First-principles data

According to PET-OMat-S (machine-learned potential), K2 Nb1 O6 V1 (space group No. 123) has a shear modulus (Hill average) of 113.3 GPa, a Young's modulus (Hill average) of 276.8 GPa, an elastic constant C11 of 349.4 GPa, an elastic constant C12 of 69.43 GPa, an elastic constant C13 of 74.12 GPa and an elastic constant C33 of 357.2 GPa.
At the MACE-MPA-0+D3(BJ) (machine-learned potential) level, O6 Pb1 Sr1 Zr2 (space group No. 38) shows a shear modulus (Hill average) of 62.12 GPa and a Young's modulus (Hill average) of 159.8 GPa.
At the MACE-MPA-0 (machine-learned potential) level, ordered Si0.75Ge0.25 (space group No. 115) shows a shear modulus (Hill average) of 45.68 GPa, a Young's modulus (Hill average) of 115.1 GPa, an elastic constant C11 of 150.8 GPa, an elastic constant C12 of 28.04 GPa, an elastic constant C13 of 59.97 GPa and an elastic constant C33 of 122.3 GPa.
According to r2SCAN meta-GGA, diamond cubic Si (space group No. 227) has a shear modulus (Hill average) of 69.36 GPa, a Young's modulus (Hill average) of 168.2 GPa, an elastic constant C11 of 168.8 GPa, an elastic constant C12 of 61.84 GPa and an elastic constant C44 of 82.51 GPa. Experimentally, Si (Fd-3m) has a shear modulus of 66.2 GPa, a Young's modulus of 165 GPa (single crystal, whisker), a C11 of 167.4 GPa (diamond structure, elastic wave velocity), a C12 of 63.9 GPa (cubic, single crystal, 298 K) and a C44 of 79.5 GPa (single crystal).
At the PET-OMAD-S (machine-learned potential) level, C2 Si1 Ta1 (space group No. 156) shows a shear modulus (Hill average) of 80.02 GPa, a Young's modulus (Hill average) of 211.8 GPa, an elastic constant C11 of 346.0 GPa, an elastic constant C12 of 94.10 GPa, an elastic constant C13 of 143.4 GPa and an elastic constant C33 of 353.2 GPa.
According to PET-OMAD-S (machine-learned potential), Zn2SSe (space group P-4m2) has a shear modulus (Hill average) of 30.70 GPa, a Young's modulus (Hill average) of 80.24 GPa, an elastic constant C11 of 119.9 GPa, an elastic constant C12 of 32.30 GPa, an elastic constant C13 of 56.35 GPa and an elastic constant C33 of 93.40 GPa.
At the PET-OMat-S (machine-learned potential) level, Li2TaNbO6 (space group R-3) shows a shear modulus (Hill average) of 96.00 GPa, a Young's modulus (Hill average) of 234.2 GPa, an elastic constant C11 of 252.2 GPa, an elastic constant C12 of 47.42 GPa, an elastic constant C13 of 99.24 GPa and an elastic constant C33 of 267.3 GPa.
According to MACE-MPA-0 (machine-learned potential), Mo1 N3 W2 (space group No. 38) has a shear modulus (Hill average) of 213.1 GPa, a Young's modulus (Hill average) of 553.0 GPa, a Poisson's ratio (Hill average) of 0.297, a longitudinal speed of sound in a polycrystal of 7.211 km/s, a transverse speed of sound in a polycrystal of 3.872 km/s and an elastic Debye temperature of 600.6 K.
According to DFT (PBEsol), cubic BaZrO3 (space group Pm-3m) has a shear modulus (Hill average) of 100.3 GPa, a Young's modulus (Hill average) of 249.1 GPa, an elastic constant C11 of 319.7 GPa, an elastic constant C12 of 81.46 GPa and an elastic constant C44 of 89.40 GPa. When it is measured, the shear modulus is 103 GPa and the Young's modulus is 240.5 GPa (polycrystal, 96% dense, 298 K).
At the Stillinger-Weber (force field) level, ordered Cd0.5Hg0.5Se0.25Te0.75 (space group No. 8) shows a shear modulus (Hill average) of 18.73 GPa, a Young's modulus (Hill average) of 49.34 GPa, a Poisson's ratio (Hill average) of 0.317, a longitudinal speed of sound in a polycrystal of 3.158 km/s, a transverse speed of sound in a polycrystal of 1.635 km/s and an elastic Debye temperature of 171.2 K.
According to SevenNet-0 (machine-learned potential), As1 In6 P5 (space group No. 156) has a shear modulus (Hill average) of 27.72 GPa, a Young's modulus (Hill average) of 71.26 GPa, an elastic constant C11 of 98.73 GPa, an elastic constant C12 of 39.87 GPa, an elastic constant C13 of 34.61 GPa and an elastic constant C33 of 85.02 GPa.
At the SevenNet-l3i5 (machine-learned potential) level, K3Ta2NbO9 (space group P-3m1) shows a shear modulus (Hill average) of 109.8 GPa, a Young's modulus (Hill average) of 274.1 GPa, an elastic constant C11 of 319.5 GPa, an elastic constant C12 of 99.07 GPa, an elastic constant C13 of 125.2 GPa and an elastic constant C33 of 293.4 GPa.
According to PET-OMat-S (machine-learned potential), CdGeNP (space group P3m1) has a shear modulus (Hill average) of 36.18 GPa, a Young's modulus (Hill average) of 93.51 GPa, an elastic constant C11 of 129.4 GPa, an elastic constant C12 of 55.35 GPa, an elastic constant C13 of 34.36 GPa and an elastic constant C33 of 169.6 GPa.
At the PBE+D3(BJ) level, ZrSeS (space group P-3m1) shows a shear modulus (Hill average) of 26.28 GPa, a Young's modulus (Hill average) of 63.77 GPa, an elastic constant C11 of 117.9 GPa, an elastic constant C12 of 22.25 GPa, an elastic constant C13 of 10.18 GPa and an elastic constant C33 of 47.54 GPa.
At the PET-MAD-S 1.6 (machine-learned potential) level, Al1 Ga1 In1 P3 (space group No. 156) shows a shear modulus (Hill average) of 40.97 GPa, a Young's modulus (Hill average) of 103.6 GPa, an elastic constant C11 of 133.5 GPa, an elastic constant C12 of 46.01 GPa, an elastic constant C13 of 37.00 GPa and an elastic constant C33 of 153.4 GPa.
At the SevenNet-0 (machine-learned potential) level, MgCdZn2S4 (space group P3m1) shows a shear modulus (Hill average) of 22.32 GPa, a Young's modulus (Hill average) of 59.50 GPa, an elastic constant C11 of 89.97 GPa, an elastic constant C12 of 46.17 GPa, an elastic constant C13 of 40.12 GPa and an elastic constant C33 of 101.6 GPa.